## tetragonal SrPd2Ge2 (I4/mmm), with the lattice vectors of SrNi2Ge2
PBE results
theoretical bandgap: 0.00 eV
experiment: unstrained SrPd2Ge2 (I4/mmm): band gap 0 eV (a metal, no gap)

## trigonal B3AlN4 (P3m1)
GW (G0W0 from PBE) results
theoretical bandgap: 5.05 eV

## cubic VSe (Fm-3m)
PBEsol results
remark: not the ground state
theoretical bandgap: 0.00 eV

## CaCl2-type CaBr2 (Pnnm), +2.4% biaxial strain in the (100) plane
GW (G0W0 from PBE) results
theoretical bandgap: 6.65 eV

## orthorhombic KYOS (Pmm2)
HSEsol results
theoretical bandgap: 2.55 eV

## SiPH6F, isolated sheet
LDA results
theoretical bandgap: 4.68 eV

## hexagonal WS2 (P63/mmc)
GW (G0W0 from PBE) results
theoretical bandgap: 1.35 eV
experiment: band gap 1.35 eV (layer-type)

## A-type Lu2O3
HSE06@PBE results
theoretical bandgap: 5.81 eV
experiment: Lu2O3 (cubic, Ia-3): band gap 5.8 eV

## tetragonal CaAu2O4 (I41/a), with the lattice vectors of SrAu2O4
PW91 results
theoretical bandgap: 1.36 eV

## monoclinic Ga3AsP2O12 (C2), +1.6% (100) biaxial strain, out-of-plane dimension fixed
HSE06@PBE results
theoretical bandgap: 5.86 eV

## rhombohedral In2AlGaO6 (R3)
HSE06@PBE results
theoretical bandgap: 3.38 eV

## monoclinic SnGe2SiO8 (C2), biaxially strained by -3% in the (100) plane
r²SCAN results
theoretical bandgap: 3.56 eV

## β-GeTe
PBEsol results
theoretical bandgap: 0.17 eV
experiment: GeTe (R3m): optical gap 0.8 eV (crystalline, approximate absorption edge, probably Burstein-shifted above the true gap)

## h-BN (P63/mmc)
GW (G0W0 from PBE) results
theoretical bandgap: 5.11 eV
experiment: band gap 6.4 eV (hexagonal, approximate)

## 4H-ZnS
PBE0@PBE results
theoretical bandgap: 4.22 eV
experiment: band gap 3.85 eV (4H)

## Rb2HgF4 (I4/mmm)
HSE06@PBE results
theoretical bandgap: 3.67 eV

## tetragonal B2S2Te (I41md), 3 GPa
HSE06@PBE results
theoretical bandgap: 2.71 eV

## rhombohedral BaZr3O6 (R32)
LDA results
theoretical bandgap: 0.00 eV

## In4TeSeS2 (Pm)
HSE06@PBE results
theoretical bandgap: 0.99 eV

## trigonal Pd5Hg (P3m1), +1% (11-20) biaxial strain, out-of-plane dimension fixed
optB88-vdW results
theoretical bandgap: 0.00 eV

## NbMo3N4 (C2/m)
PBE results
theoretical bandgap: 0.00 eV

## trigonal GaAlPSb (P3m1), with the lattice vectors of GaAlAsSb
PBE results
theoretical bandgap: 0.00 eV

## cubic CsCuMoS4 (F-43m)
SCAN results
theoretical bandgap: 1.69 eV

## rhombohedral In3ScO6 (R3)
PBE results
theoretical bandgap: 1.99 eV